Calculated properties

Task: estimate the r²SCAN result for Mg2InB3 in P-6m2.
Answer: mean atomic volume 12.9 Å³/atom

Task: estimate the r²SCAN+rVV10 with independent particles and r²SCAN+rVV10's gap, where absorption reaches 1 per μm result for vacancy-ordered double perovskite rubidium hexabromoplatinate in Fm3̄m, no. 225 (remark: by direct transitions alone, 0.66 eV above the indirect gap).
Answer: E(α = 1 μm⁻¹) 1.96 eV

Q: What does GGA-PBEsol give for ordered Hf₀.₂₅Zr₀.₇₅Os in I4/mmm, no. 139?
A: The phonon-limited electrical resistivity at 300 K in the lowest-resistivity direction is 3.82 μΩ cm and the ratio of the resistivity along the least conductive direction to that along the most conductive is 1.02.

Q: What does r²SCAN+rVV10 give for TlPo₂ in I4/mmm, no. 139?
A: The optical transmission window width above the lowest-energy plasmon is 0.00 eV, the width of the photon-energy range with indefinite permittivity is 2.34 eV, the C* is 26, the L* is 85, the CIELAB a* is -7 and the CIELAB b* is 25.

Task: estimate the a calculation of effective masses (r²SCAN on HSE06+D3's structure, without spin-orbit coupling) result for SiSbH in Cmc2₁, no. 36.
Answer: avg. mh* 0.41 mₑ, electron DOS mass 0.32 mₑ, electron effective mass in the lightest direction 0.17 mₑ, electron effective mass in the heaviest direction 0.67 mₑ, energy separation to the next conduction band at the CBM 1.58 eV and density of states effective mass of holes mdh 1.20 mₑ

Q: What does HSE give for ordered TaPtGa₀.₅Al₀.₅ in P4̄m2, no. 115?
A: The E_form is -0.79 eV/atom.

Task: estimate the AMSET (r²SCAN's bands fitted to HSE06's, with spin-orbit coupling) result for Rb2Ca2TeO6 in C2/m.
Answer: AMSET carrier mobility at a p-type doping level of 10¹⁹ cm⁻³ and T = 300 K 1 cm²/Vs, polar optical phonon scattering rate of holes in the pure crystal at 300 K 461.5 per ps and ratio of POP to total scattering rate for holes in the pristine crystal at T = 300 K 95 %

Task: estimate the r²SCAN result for ditantalum boride (Ta₂B) in I4/mcm, no. 140.
Answer: magnetic moment 0.00 μ_B/atom

Q: What does optB86b-vdW give for CsHgSb in P6̄m2, no. 187?
A: The E_form is -0.41 eV/atom.

Q: What does r²SCAN+D4 give for Li₂BiO₂(OH) in Pm, no. 6?
A: The conduction-band effective mass is 0.36 mₑ.

Q: What does r²SCAN give for Nb₂MoC₃ in P6₃/mmc, no. 194?
A: The calculated bandgap energy is 0.00 eV.

In experiments on NbTe2 (C2/m), the volume is 26.20 Å³/atom (diffraction).
Q: What does r²SCAN+rVV10 give for niobium ditelluride (NbTe₂) in R3̄m, no. 166?
A: The mean atomic volume is 27.6 Å³/atom.

Q: What does r²SCAN+rVV10 give for Na2LiAuTe2 in P-6m2?
A: The magnetic moment is 0.00 μ_B/atom.

Task: estimate the BEEF-vdW result for K₃TlO₂ in Iba2, no. 45.
Answer: mean atomic volume 24.9 Å³/atom

Task: estimate the r²SCAN+rVV10, from the Fermi surface result for TaPb₄Se₂ in P3m1, no. 156.
Answer: average Drude plasma frequency 5.40 eV

Task: estimate the r²SCAN with independent particles and HSE06's gap, at 589 nm result for AgInHfBr₆ in R3, no. 146 (gap: HSE06, wavelength: 589, thickness: 500).
Answer: refractive index at 589 nm (for photon energies below the direct gap) 2.30 and refractive-index anisotropy Δn at 589 nm (when below the direct energy gap) 0.213

Task: estimate the r²SCAN, of the electrons alone, at long wavelengths result for KScS₂ in R3̄m, no. 166.
Answer: birefringence 0.365

Q: What does r²SCAN+rVV10 give for Rb₅Ba₂O in I4̄m2, no. 119?
A: The density ρ is 2.15 g/cm^3, the energy relative to the most stable decomposition products is 62 meV atom⁻¹, the cohesive energy is 2.08 eV/atom and the electronic density of states at the Fermi level N(EF) is 0.77 per eV per atom.

Q: What does r²SCAN give for LaBi₃O₄S₂ in Amm2, no. 38?
A: The E_form is -1.64 eV/atom.

Task: estimate the PBEsol, quasi-harmonic to first order result for La₄Ge₃ in I4̄3d, no. 220.
Answer: orientationally averaged linear TEC α at T = 300 K (GGA-PBEsol) 10.2 ×10⁻⁶ K⁻¹, average αL (PBEsol, 300–1000 K) 10.1 ×10⁻⁶ K⁻¹, PBEsol Grüneisen parameter γ at 300 K 1.12 and isochoric thermal pressure coefficient at 300 K calculated with the PBEsol functional 1.64 MPa/K

Q: What does r²SCAN give for niobium diantimonide (NbSb₂) in C2/m, no. 12?
A: The calculated bandgap energy is 0.00 eV.

Task: estimate the DD-RSH-CAM with spin-orbit coupling result for ordered CuGaSe₁.₅S₀.₅ in C2, no. 5.
Answer: calculated lowest direct band-to-band transition energy minus band gap in DD-RSH-CAM 0.00 eV

Task: estimate the HSE result for selenium dioxide (SeO₂) in Ama2, no. 40.
Answer: calculated bandgap energy 4.99 eV

Q: What does r²SCAN give for niobium phosphide (NbP) in Fm3̄m, no. 225?
A: The E_form is -0.71 eV/atom.